KCoO₂ (I4̄); DFT (PBE); highest spin moment of any atom 2.174 μB
Sn4S5Se3, sheet; DFT (PBEsol) (remark: doubtful); ionization potential 6.11 eV
rhombohedral Sb₂Se₃; SevenNet-l3i5+D3(BJ) (machine-learned potential); ΔEf -0.29 eV/atom; vs measured: Sb2Se3 (Pnma): formation enthalpy -30.5 kcal/mol (298 K, high-temperature calorimetry)
NbP (I41md), (110) surface, 8.3 Å film; DFT (PBE) (remark: doubtful: the gap is so narrow that the bands may be crossed or inverted); calculated min. direct gap 0.198 eV
Ge₂SiC (P4̄m2), aluminum-for-silicon substitution, 1 in every 8 substituted; DFT (PBEsol); substitution energy E_sub 0.75 eV
H-LaBO₃(010) surface (P2₁/m), 5.1-Å-thick slab; HSE06+D3(BJ); calculated min. direct gap 5.312 eV
BiSb₃Te₆ (P1), neutral vacant tellurium site (site 5 of 6), 30-atom host supercell; PBE0; calculated maximum bandgap in the neighbourhood of the Fermi energy 1.311 eV; calculated energy gap between occupied and unoccupied states 1.311 eV; vs measured: undoped BiSb3Te6 (alloy, R-3m): band gap 0.17 eV (FTIR absorption edge)
α-quartz GeO2 (P3221), (0001) surface, 9.5 Å film; r2SCAN meta-GGA; electron affinity χ 4.42 eV
HfW2CrN2 (P4mm); PET-OMat-S (machine-learned potential) (remark: without LO-TO splitting); highest-frequency Γ mode without LO–TO splitting 635 cm^-1
InGaAsSb (R3m), tin-for-arsenic substitution, 14.3% Sn doping; DFT (PBE); unit cell dimension a 4.411 angstrom; c lattice constant 21.65 angstrom; mean dopant-site bond length (CN = 4) 2.759 angstrom; change in average atomic volume 1.950 %
ordered ZnSe₀.₅Te₀.₅(112̄0) surface (P3m1), 4.1-Å-thick slab; PET-MAD-S 1.6 (machine-learned potential); surface energy σ 0.28 J/m²
Bi₂OS₂ (P4/nmm); HSE06@PBE; calculated min. direct gap 1.174 eV; vs measured: optical gap 0.99 eV (from a Tauc plot that assumes a direct transition, at an unstated temperature, by diffuse reflectance, on a powder)
ordered Si₀.₅Ge₀.₅(101̄0) surface (R3̄m), 6.9 Å film with H-terminated surfaces; DFT (PBEsol); electron affinity χ 3.43 eV
Ir₂ZnSi₂(0001) surface (P3̄m1), 16.5-Å-thick slab; DFT (PBE); mean density of states in a window of roughly ±0.2 eV centred on EF 0.351 states/eV per atom
WCTe (Cmc2₁); DFT (PBEsol) (remark: doubtful: it includes the strain energy of another functional's geometry); ΔEf 0.61 eV/atom
CaCN2 (R-3m); DFT (PBEsol); calculated maximum bandgap in the neighbourhood of the Fermi energy 3.511 eV; calculated energy gap between occupied and unoccupied states 3.511 eV
H2P2ZrO6 (P-3m1), sheet, 1 layer; PBE+D3(BJ); cleaving energy 0.29 J/m²
VF2 (P42/mnm), (001) surface, 4.9 Å film; PW91; highest spin moment of any atom 2.635 μB
AlB2-type MoB₂(112̄0) surface, 4.5-Å-thick slab; rev-vdW-DF2; mean density of states in a window of roughly ±0.2 eV centred on EF 0.589 states/eV per atom
ordered Mg₀.₂₅Zn₀.₇₅S (P3m1); RPBE (remark: doubtful: it includes the strain energy of another functional's geometry); ΔEf -0.85 eV/atom
MoGeSi (I4mm), neutral carbon in an interstitial position, 27-atom host supercell; DFT (PBE); largest displacement of a host atom 0.200 angstrom
Cu₃AlIn₂O₆ (C2/m); MACE-MPA-0 (machine-learned potential); Voigt–Reuss–Hill shear modulus 47.89 GPa; aggregate Young's modulus Y (VRH) 128.1 GPa; maximum zone-centre vibrational frequency of the computational cell 634.7 cm^-1; ΔH_mix relative to CuInO₂ (R3̄m) and CuAlO₂ (R3̄m) 29.76 meV/atom
TaW(010) surface (Cmmm), 13.7-Å-thick slab; EAM (force field); surface energy σ 2.26 J/m²
rock-salt YP, barium-for-yttrium substitution, 1 in every 16 substituted; r2SCAN meta-GGA; mean density of states in a window of roughly ±0.4 eV centred on EF 0.139 states/eV per atom